Simulation summary

hybrid DFT (HSE06) predicts that Zn2CaRb2S4 (#12) has a mean atomic volume of 25.5 A^3/atom.
DFT (r2SCAN) predicts that HgPb2MgSe4 (#121) has a mean atomic volume of 33.5 A^3/atom.
DFT-PBEsol predicts that Bi2Sr4O (#139) has a mean atomic volume of 30.8 A^3/atom.
DFT-PBEsol gives Ru8Si (#12) (remark: doubtful: it relaxed to a cell whose proportions differ from the given one's by over 8%) a mean atomic volume of 13.3 A^3/atom.
DFT (r2SCAN) predicts that ZnAuMgBa (#160) has a mean atomic volume of 27.4 A^3/atom.
PET-OMat-S (machine-learned potential) predicts that CrAsTe (#29) has a mean atomic volume of 21.9 A^3/atom.
EAM (force field) gives AuNi2Pt3 (#123) a mean atomic volume of 13.8 A^3/atom.
DFT (r2SCAN) gives Bi2AuCa (#139) a mean atomic volume of 26.9 A^3/atom.
When InAg2Y (Fm-3m) is measured, the volume is 20.66 Å³/atom (diffraction). DFT-PBEsol predicts that InAg2Y (#225) has a mean atomic volume of 20.4 A^3/atom.
PET-MAD-S 1.6 (machine-learned potential) predicts that BiF2Cl (#63) has a mean atomic volume of 17.3 A^3/atom.
MACE-MPA-0 (machine-learned potential) gives ZnCd2MgTe4 (#8) a mean atomic volume of 34.5 A^3/atom.
SCAN+rVV10 gives ScPt4Au (F-43m) a mean atomic volume of 16.4 A^3/atom.
r2SCAN+D3(BJ) gives InY4Se3 (#139) a mean atomic volume of 25.2 A^3/atom.
PET-MAD-S 1.6 (machine-learned potential) gives Y3Cu4Zn2 (C2/m) a mean atomic volume of 18.7 A^3/atom.
SevenNet-l3i5 (machine-learned potential) gives Hf4Ta4Mn7Ru (P-43m) a mean atomic volume of 15.4 A^3/atom.
DFT-PBEsol gives Mg4K2Cs2SbAs3 (#107) a mean atomic volume of 30.0 A^3/atom.
hybrid DFT (HSE06) gives Al4PtCo3 (#146) (remark: doubtful) a mean atomic volume of 13.5 A^3/atom.
DFT (r2SCAN) predicts that RhIrCa2O6 (#12) has a mean atomic volume of 11.3 A^3/atom.
rev-vdW-DF2 gives ZrHfSe2Te2 (#12) a mean atomic volume of 27.3 A^3/atom.
MACE-MPA-0 (machine-learned potential) gives CoPd4Al5 (P4/mmm) a mean atomic volume of 13.8 A^3/atom.
r2SCAN+rVV10 gives Pd2Ni2AgIn5 (P3m1) a mean atomic volume of 18.3 A^3/atom.
DFT (r2SCAN) predicts that Hg2Zn2SeTe3 (#8) has a mean atomic volume of 30.4 A^3/atom.
DFT (r2SCAN) predicts that HfRb4Te4 (#121) has a mean atomic volume of 46.2 A^3/atom.
DFT-PBEsol predicts that CdHg2Zn3Te6 (P31m) has a mean atomic volume of 31.1 A^3/atom.
r2SCAN+rVV10 gives Ga3RhCa3Ge2 (#189) a mean atomic volume of 19.8 A^3/atom.
r2SCAN+SOC gives InSnGaTe3 (Fmm2) a mean atomic volume of 29.5 A^3/atom.
DFT (r2SCAN) gives Nb2TaV2C5 (#12) a mean atomic volume of 10.4 A^3/atom.
DFT-PBEsol predicts that GaTi4C2Se (#187) has a mean atomic volume of 13.2 A^3/atom.
DFT (r2SCAN) gives GaAlCu2Y (#42) a mean atomic volume of 17.1 A^3/atom.
DFT (r2SCAN) gives LaSc2Ga2 (I4/mmm) a mean atomic volume of 24.2 A^3/atom.
DFT-PBEsol predicts that AlGa2Sr2 (#12) has a mean atomic volume of 25.9 A^3/atom.
DFT (r2SCAN) predicts that PbCa (#123) has a mean atomic volume of 29.6 A^3/atom.